Compound; Symmetry; Case; Method; Result; experimental value
Ca2IBrF2; P4mm, tetragonal; -; DD-r²SCANH with spin-orbit coupling; DD-r²SCANH direct–fundamental gap difference Eg,dir − Eg 0.00 eV; -
MnSn3Te4; Pm-3m, cubic; -; r²SCAN+rVV10; E_f -0.30 eV/atom; -
LaSeF (lanthanum fluoride selenide); P6_3/mmc, hexagonal; -; DFT (r2SCAN); volume 21.2 Å3/atom; -
RbZnSb2; P21/c; -; hybrid DFT (HSE06); calculated band gap Eg 0.82 eV; -
AgSnP2Se6; C2, monoclinic; -; DFT (r2SCAN); "mean imaginary relative permittivity ε″ due to interband transitions in the 800–2500 nm range 1.2; mean absorption cross section per unit volume of a small sphere in water at wavelengths from 700 to 1350 nm 1.3 μm² per μm³; mean absorption cross section per unit volume of a small sphere in water at wavelengths from 400 to 700 nm 6.9 μm² per μm³"; -
GdZrH4; P4/mmm, tetragonal; -; DFT (r2SCAN); E_f -0.68 eV/atom; -
InI2Cl; I4/mmm, tetragonal; -; r²SCAN+rVV10; calculated band gap Eg 0.87 eV; -
Nb3Mo4Pd; Im-3m, cubic; wavelength: 633, thickness: 10; DFT (r2SCAN); "minimum ħω_p over polarizations 5.81 eV; reflectivity at 633 nm 66 %; plasmonic figure of merit −ε′/ε″ at 633 nm 0.42; color coordinate L* 82; color coordinate a* 3; b* value 2"; -
NaCuO2 (sodium cuprate(III)); Pnma, orthorhombic; -; DFT (r2SCAN); E_f -1.14 eV/atom; -
Zr2Ru3Si; R-3m; -; DFT (r2SCAN); "crystallographic density Dx 8.91 g/cm³; energy above the convex hull of competing phases 161 meV/atom; cohesive energy per atom 6.45 eV/atom; Fermi-level density of states 0.94 per eV per atom"; -
NaCa2AsTe4; Cm; -; DFT (r2SCAN); E_f -1.11 eV/atom; -
Zn2SeBr2; P-4m2, tetragonal; -; a calculation of effective masses (r²SCAN on HSE06+D3's structure, without spin-orbit coupling); "hole effective mass in the lightest direction 0.66 m0; splitting between the top two valence bands at the VBM 0.00 eV; minimum energy separation to the next conduction band for states near the CBM 0.86 eV; minimum splitting between the top two valence bands near the VBM 0.00 eV"; -
W(BO3)2; P-3, trigonal; -; r²SCAN+rVV10; E_f -2.36 eV/atom; -
CdCl2 (cadmium(II) chloride); R-3m, rhombohedral; -; HSE06+D3; volume 24.4 Å3/atom; volume = 24.94 Å³/atom (diffraction)
NaBiTi2O6 (bismuth sodium titanate); R3, rhombohedral; -; r²SCAN+rVV10; "pressure coefficient of the mean refractive index 8.44 10⁻³ per GPa; largest stress-optical coefficient 47.9 per TPa; highest AO figure of merit for longitudinal acoustic waves 19.61 10⁻¹⁵ s³/kg; highest value of the Brillouin figure n⁷p²/(ρv) 876 10⁻⁹ m² s/kg"; -
SbAsO4; P2_1/m, monoclinic; -; DFT (r2SCAN); electronic part of the relative permittivity (εel) 3.91; -
Ti3Fe4Ru2Si3; I4/mmm, tetragonal; -; DFT (r2SCAN); "crystallographic density Dx 7.56 g/cm³; energy above the convex hull of competing phases 27 meV/atom; cohesive energy per atom 5.59 eV/atom"; -
RbPdH3; Pm-3m; -; DFT (r2SCAN); volume 11.7 Å3/atom; -
anti-CdI2-type tantalum hemicarbide; -; -; anisotropic Eliashberg theory in PBEsol; critical temperature within the anisotropic Migdal–Eliashberg formalism 0.0 K; superconducting temperature = 3.26 K
LiZnN (lithium zinc nitride); F-43m, cubic; -; the Wannier-Mott model (on r²SCAN's masses and permittivity); "exciton Bohr radius (Wannier-Mott model) 35.5 angstrom; Wannier-Mott exciton binding energy 0.031 eV"; -
HgCdI4 (cadmium tetraiodomercurate); C2/m, monoclinic; -; DFT (r2SCAN); conduction-band effective mass 0.47 m0; -
beta-LiAsSe2; -; -; r²SCAN+rVV10; "crystallographic density Dx 4.54 g/cm³; energy above the convex hull of competing phases -22 meV/atom; cohesive energy per atom 3.16 eV/atom"; -
W2BeB2; Immm, orthorhombic; -; DFT (r2SCAN); volume 9.8 Å3/atom; -
BaCd2; Imma, orthorhombic; -; anisotropic Eliashberg theory in PBEsol; critical temperature within the anisotropic Migdal–Eliashberg formalism 0.0 K; -
CuI; P3m1; -; hybrid DFT (HSE06); calculated smallest direct band-gap energy Eg,dir 2.96 eV; CuI (F-43m): band gap = 2.95 eV (298 K)
CaMn2Bi2; P2_1/m, monoclinic; -; DFT (r2SCAN); E_f -0.39 eV/atom; -
Ho2Sb3Te; P4mm; -; r²SCAN+rVV10; "spin polarization of the current (negative for minority spin) 0.0 %; rms electron velocity at the Fermi level 6.34 10⁵ m/s; smallest principal value of the plasma frequency tensor 2.26 eV; ρ × λ 19.1 10⁻¹⁶ Ω m²; (ρλ)_min (best transport axis) 14.5 10⁻¹⁶ Ω m²; ρ × λ (worst-case axis) 52.8 10⁻¹⁶ Ω m²"; -
Sr2CdO2Cl2; C2/m; -; r²SCAN, of the electrons alone, at long wavelengths; "n 1.808; optical birefringence 0.028"; -
KSnH3; Cm, monoclinic; -; DD-RSH-CAM with spin-orbit coupling; calculated band gap Eg 3.74 eV; -
Hf2ZnB2; P-6m2, hexagonal; -; DFT (r2SCAN); net spin moment 0.00 μB/atom; -
Zn(SeCN)2 (zinc selenocyanate); P2_12_12_1, orthorhombic; -; DFT (r2SCAN); volume 23.9 Å3/atom; -
Pt5InSi; P4/mmm, tetragonal; -; phonons alone in r²SCAN, at 300 K; electron λ_mfp (300 K, r2SCAN) 11.1 nm; -